| compound | symmetry | case | method | result | observed |
|---|---|---|---|---|---|
| PdTaBO6 | Pna21 | - | r2SCAN | net spin moment 0.00 μB/atom | - |
| calcium dicarbide | I4/mmm | compare: mixture | PBEsol | PBEsol equilibrium volume 15.41 Å³/atom; PBEsol formation enthalpy ΔH_f at 0 K 0.075 eV atom⁻¹ | formation enthalpy = -14.5 kcal/mol (298 K); CaC2 (P-1): volume = 16.32 Å³/atom (diffraction) |
| Nb3C2 | Fddd | - | r2SCAN | V/N 13.1 Å³/atom | - |
| (001) CaHg3As6O18Br2 surface | P-1 | - | r2SCAN+rVV10 | surface energy 0.12 J m⁻² | - |